orthorhombic PbGe₇ (Pmm2)
functional: MACE-MPA-0 (machine-learned potential)
remark: without LO-TO splitting
highest phonon wavenumber at q = 0 (without LO–TO splitting): 259 cm-1

zinc-blende GaN
functional: PET-OMat-S (machine-learned potential)
remark: without LO-TO splitting
highest phonon wavenumber at q = 0 (without LO–TO splitting): 513 cm-1
observed: highest zone-centre phonon = 552 cm⁻¹

monoclinic In₂GaAl₃Sb₆ (Cm)
functional: MACE-MPA-0 (machine-learned potential)
remark: without LO-TO splitting
highest phonon wavenumber at q = 0 (without LO–TO splitting): 289 cm-1

rhombohedral ordered In₀.₂Sc₀.₈N (R3m)
functional: SevenNet-0 (machine-learned potential)
remark: without LO-TO splitting
highest phonon wavenumber at q = 0 (without LO–TO splitting): 626 cm-1